Task: estimate the rVV10 result for AlNbCN in P-6m2, no. 187.
Answer: density of states within about 0.2 eV of the Fermi level 0.439 states/eV per atom

Q: What does r²SCAN+rVV10 give for MAX-phase V2GaC (uniaxial strain ∥ [1-100]: +1%, transverse dimensions constant)?
A: The density of states within about 0.2 eV of the Fermi level is 0.564 states/eV per atom, the energy relative to the unstrained cell is 1.266 meV/atom and the uniaxial stress, positive in tension is 3.473 GPa.

Task: estimate the hybrid DFT (HSE06) result for ordered In2Se0.5S0.5 in Amm2, no. 38 (under biaxial strain of +1% in the (001) plane).
Answer: calculated band gap 0.00 eV

Task: estimate the DFT (r2SCAN) result for CrWP8 in C2.
Answer: density 5.132 g/cm³, mean distance to the nearest neighbour 2.230 Å, lattice constant a 5.262 Å, lattice constant b 10.95 Å, lattice constant c 5.814 Å and β of the conventional cell 110.9 °

Task: estimate the DFT (PBEsol) result for MnS in P42/mnm.
Answer: volume 19.7 Å³ per atom
As measured, MnS (F-43m) has a volume of 21.95 Å³/atom (diffraction).

Q: What does r²SCAN+D3(BJ) give for C16H11ClO in P1, no. 1 (+0.75% strain applied along the [010] axis)?
A: The lattice constant a is 3.820 Å, the lattice constant b is 6.479 Å, the lattice constant c is 12.05 Å, the density is 1.469 g/cm³, the mean distance to the nearest neighbour is 1.168 Å and the shortest distance from O to its first shell of neighbours is 1.226 Å.
In the lab, C16H11ClO (P1) shows a = 3.865, b = 6.523, c = 12.17 Å (single crystal, 100 K, single-crystal X-ray diffraction, on the paper's own axes).

Task: estimate the MEAM (force field) result for Fe2Ni in Immm, no. 71 (remark: doubtful: it relaxed to a cell whose proportions differ from the given one's by over 8%).
Answer: volume 11.6 Å³ per atom

Task: estimate the SG4 result for NaLiTa2O6 in R3 (R3 order with 100% unlike pairs).
Answer: volume 11.4 Å³ per atom

Q: What does DFT (PBEsol) give for Rb2TaBr6 in Fm-3m, no. 225 (at the lattice parameters of Cs2TaBr6)?
A: The bulk modulus is 9 GPa.

Task: estimate the hybrid DFT (HSE06) result for LaHf in Pm-3m, no. 221 (remark: doubtful).
Answer: density of states within about 0.2 eV of the Fermi level 0.766 states/eV per atom and mean Fermi velocity 3.995 10⁵ m/s

Task: estimate the DFT (r2SCAN) result for CrCoF6 in R-3, no. 148.
Answer: largest spin moment on one atom 3.059 μB

Q: What does DFT (PBEsol) give for Co6VSi4 in P-6m2, no. 187?
A: The energy of formation is -0.48 eV per atom.

Q: What does MACE-MPA-0 (machine-learned potential) give for HoSb2O4I in P4/mmm?
A: The elastic constant C44 is 22.86 GPa, the Poisson's ratio (Hill average) is 0.307, the longitudinal speed of sound in a polycrystal is 4.356 km/s, the transverse speed of sound in a polycrystal is 2.300 km/s and the elastic Debye temperature is 295.5 K.

Q: What does DFT (PBEsol) give for Cr4Zn2CAs in P-3m1?
A: The density of states within about 0.2 eV of the Fermi level is 0.998 states/eV per atom, the spin polarisation near the Fermi level is 2.92 %, the shear modulus (Hill average) is 93.21 GPa, the Young's modulus (Hill average) is 237.3 GPa, the elastic constant C11 is 284.6 GPa and the elastic constant C12 is 93.40 GPa.

Task: estimate the HSEsol result for LuGa2Al2 in I4/mmm, no. 139 (under biaxial strain of +2% in the (001) plane).
Answer: density of states within about 0.2 eV of the Fermi level 0.345 states/eV per atom

Q: What does hybrid DFT (HSE06) give for ZrTiPd2Si2 in P-4m2, no. 115?
A: The bulk modulus is 157 GPa.